Calculated properties

In experiments on ScO(OH) (orthorhombic), the formation enthalpy is -1093.3 kJ/mol (298 K). ScO(OH) [R3m] (no spin) was studied in r2SCAN+rVV10, where its E_form equals -2.82 eV per atom.

CaHgO2 [#166] (face: (0 0 1)) was studied in a learned potential, on slabs that it relaxed and DFT didn't, where its area-weighted surface energy of the Wulff shape (MLIP-relaxed slabs, no DFT relaxation) equals 0.54 J/m2, its relative area of the predominant {hkl} family on the equilibrium crystal shape (ECS), from MLIP-optimized slabs without DFT reoptimization equals 100 %, its flatness of the Wulff polyhedron based on surface slabs relaxed only with a machine-learned force field equals 1, its Wulff shape elongation (MLIP-relaxed slabs, no DFT relaxation) equals 2.14, its Wulff shape sphericity (MLIP-relaxed slabs, no DFT relaxation) equals 0.73 and its relative area of the {001} form in the equilibrium morphology (slabs optimised with a machine-learning force field, not by DFT) equals 0.00 %.

Within r2SCAN+rVV10, with faces that a learned potential relaxed and DFT didn't, CsScO2 [P63/mmc] (face: (0 0 1)) is found to have a formation energy of a 5 nm nanoparticle from MLIP-relaxed slabs (no DFT relaxation) of -2.834 eV per atom.

Within a hybrid's calculation of manganese's light (HSE06 ΔSCF on r2SCAN+U's structure, scaled to measurement), SrLaCdNbO6 [#4] is found to have a luminescence energy of divalent manganese of 1.82 eV.

Within DFT-r2SCAN, a (010)-oriented NiCu10ZnGe4 surface [#11] (NSP calculation) is found to have a surface energy σ of 1.05 J/m2.

Al5O6(AsO4) [#1] was studied in G₀W₀@r2SCAN (with r2SCAN's spin-orbit coupling added), where its calculated Eg^dir (G0W0+SOC) equals 7.05 eV and its lowest direct bandgap relative to the fundamental bandgap (one-shot GW with spin-orbit interaction) equals 0.14 eV.

Within DFT-r2SCAN, HfSiAs [#139] is found to have a bulk modulus B of 130 GPa.

Ta8Se7S7 [#146] was studied in r2SCAN+rVV10, where its shear modulus G equals 56 GPa and its Young's modulus equals 136 GPa.

Within DFT-r2SCAN, Cu2NiSi [#216] is found to have a shear modulus G of 37 GPa and a Young's modulus of 105 GPa.

RbCr3O5 [C2/m] was studied in DFT-HSE06, where its calculated smallest valence-to-conduction band separation at the same k-point equals 4.20 eV.

Within r2SCAN+rVV10, Ba2TaAs3 [#62] is found to have a magnetization M of 0.00 μ_B/atom.

In8Ga7MoF32 [#2] was studied in DFT-r2SCAN (remark: the magnetic order is undecided), where its maximum local magnetic moment equals 1.70 μB, its saturation magnetization equals 0.05 T and its min(E_non-FM) − EFM equals 0.0 meV per magnetic atom.